First-principles data

- Co2SiO4 in Fd-3m, cubic, +3% biaxial strain in the (001) plane: rigid-ion Morse (force field) atomic volume 10.0 Å3/atom [measured: unstrained Co2SiO4 (Pnma): volume 10.62 Å³/atom (diffraction)]
- Li6Hf2O7 in C2/c, monoclinic, -1.5% biaxial strain in the (001) plane: PET-OMat-S (machine-learned potential) atomic volume 10.2 Å3/atom
- InAuS3 in C2/c, +2.4% biaxial strain in the (100) plane, other dimensions held: GGA-PBEsol hole effective mass (harmonic mean over directions) 1.301 mₑ
- anatase HfO2: r²SCAN electron effective mass 0.61 mₑ